Calculations on ordered NiSi0.75Ge0.25 [Pm, #6] ((001)-plane biaxial strain: -1.5%) with DFT (PBE) yield a density of electronic states g(E) within roughly 0.2 eV on either side of the Fermi level of 0.317 states/eV per atom, an elastic strain energy of 4.493 meV/atom and a half-trace of the in-plane stress tensor (compression negative) of -3.817 GPa.
Calculations on ordered Hf0.5Ti0.5GeSi [C2, #5] (under uniaxial strain of -1.6% in the [001] direction) with r2SCAN meta-GGA yield a density of electronic states g(E) within roughly 0.2 eV on either side of the Fermi level of 0.317 states/eV per atom, an elastic strain energy of 4.066 meV/atom and a longitudinal stress in uniaxial tension (+) or compression (−) of -4.939 GPa.
With rev-vdW-DF2, we obtain for CuGaSiO4 [I212121] (at 3 GPa) an electron effective mass m* of 0.59 m_e.
With DFT (PBE), we obtain for Cu2GeSe3 [Cc, #9] a mean atomic volume of 23.3 Å3/atom. Measurements on it find a volume of 21.48 Å³/atom (293 K, diffraction).
With DFT-LDA, we obtain for CsRbTeI6 [F-43m, #216] an electron effective mass m* of 0.19 m_e.
With DFT (PBE), we obtain for GeS [R3m, #160] (remark: doubtful) a cell parameter along the c axis of 10.05 Å.
Calculations on TiSiC2 [P3m1] (+1% uniaxial strain along [0001]) with r2SCAN meta-GGA yield a lowest zone-center optical phonon frequency (negative if imaginary) of 203.4 cm^-1.
With HSE06@PBE, we obtain for ordered Ge0.5Si0.5C [P-3m1, #164] a calculated minimum vertical band gap of 2.345 eV.